DFT results

When Ni2Al6O11 [P-1] is calculated with r2SCAN+U, the density ρ is 4.29 g cm⁻³ and the energy above the lowest-energy combination of other phases is 24 meV atom⁻¹.
We ran DFT-HSE06 on Cd4P2I3 [Pa-3] and found that its calculated electronic band gap is 2.6 eV.
We ran PBEsol+DMFT at 600 K with a fixed double counting, paramagnetic on NiPd6Ga [P4/mmm] (double counting: fixed, bands: pbesol, kelvin: 600) and found that its DMFT gap in the paramagnetic phase is 0.0 eV, its mass renormalisation factor within DMFT is 1.35, its DMFT-calculated electronic heat capacity coefficient per f.u. is 26.2 mJ/(mol K²), its largest dynamically screened local magnetic moment along a single axis in the paramagnetic phase (DMFT) is 0.54 Bohr magnetons and its maximum instantaneous local moment along a single axis (DMFT) is 1.06 Bohr magnetons.
We ran DFT-r2SCAN on Ir5Bi [P21/m] (no spin) and found that its density ρ is 18.72 g cm⁻³, its E_coh per atom is 6.29 eV per atom and its density of states at the Fermi level is 0.799 per eV per atom.
We ran DFT-r2SCAN on CuTiTaO5 [P2_1] and found that its ΔH_f is -2.6 eV per atom.
We ran DFT-r2SCAN on FeNiB [Fmmm] and found that its density ρ is 7.85 g cm⁻³, its energy above the lowest-energy combination of other phases is 14 meV atom⁻¹, its E_coh per atom is 5.42 eV per atom and its density of states at the Fermi level is 0.42 per eV per atom.
When FeRuGe [Pnma] is calculated with DFT-r2SCAN, the density ρ is 9.50 g cm⁻³, the energy above the lowest-energy combination of other phases is 116 meV atom⁻¹, the E_coh per atom is 5.05 eV per atom and the density of states at the Fermi level is 0.54 per eV per atom.
When BaCrMoTe4 [P1] is calculated with DFT-r2SCAN, the volume is 32 Å3/atom.
We ran DFT-r2SCAN on Cd2SiO4 [I4/mmm] and found that its calculated minimum vertical gap between the valence and conduction bands is 2.66 eV.
We ran DFT-r2SCAN on ScZrN [R3m] and found that its volume is 16 Å3/atom.
When ZnBeSe2 [I-42d] is calculated with DFT-HSE06, the bulk modulus calculated with the HSE06 hybrid functional is 71 GPa, the modulus of rigidity from HSE06 is 41 GPa and the HSE06 Young's modulus is 103 GPa.
When a (100)-oriented surface of Ba3La2V5O15 [P4/mmm] is calculated with DFT-r2SCAN, the specific surface energy is 1.2 J/m².
We ran DFT-r2SCAN on half-Heusler TiPtGe [F-43m] and found that its ΔH_f is -1.0 eV per atom.
We ran r2SCAN+U on CuCd4O5 [I4/m] and found that its shear modulus is 47 GPa and its Young's modulus E is 129 GPa.
We ran DFT-r2SCAN on TaZn [R-3m] and found that its calculated electronic band gap is 0.0 eV.
We ran r2SCAN+U+rVV10 on Mn2SiO4 [Fddd] and found that its shear modulus is 56.7 GPa and its Young's modulus E is 150 GPa. Measurements on Mn2SiO4 (Pnma) find a shear modulus of 53.1 GPa (single crystal, 295 K, Brillouin spectroscopy).
We ran r2SCAN+rVV10 on CO2 [Pa-3] and found that its calculated electronic band gap is 7.5 eV.
When a (100)-oriented surface of Mn4Co8Si3B [Pm-3m] is calculated with DFT-r2SCAN, the specific surface energy is 2.2 J/m².
We ran r2SCAN+U+rVV10 on V(AsO4)F [Pna2_1] and found that its density ρ is 3.24 g cm⁻³ and its energy above the lowest-energy combination of other phases is 41 meV atom⁻¹.
When SnF4 [I4/mmm] is calculated with DFT-r2SCAN, the volume is 13 Å3/atom. When SnF4 (I4/mmm) is measured, the volume is 13.01 Å³/atom (diffraction).
When AcCoNi4 [P-6m2] (double counting: fixed, bands: r2scan, kelvin: 600) is calculated with r2SCAN+DMFT at 600 K with a fixed double counting, the spectral weight on magnetic ions normalised to the total at the poorer edge of the DMFT energy gap, assigned 0 if there is no gap or a broad band sets it is 0.00 %.
We ran DFT-r2SCAN on Mn6ZnGeN2 [Pmmn] and found that its total magnetic moment per atom is 0.0 Bohr magnetons per atom.
We ran diffusion Monte Carlo on cohesion (with LDA's fixed nodes) on chalcopyrite BeCN2 and found that its DMC cohesive energy is 5.63 eV per atom.
We ran DFT-r2SCAN on SrCoN [I4/mmm] and found that its volume is 18 Å3/atom.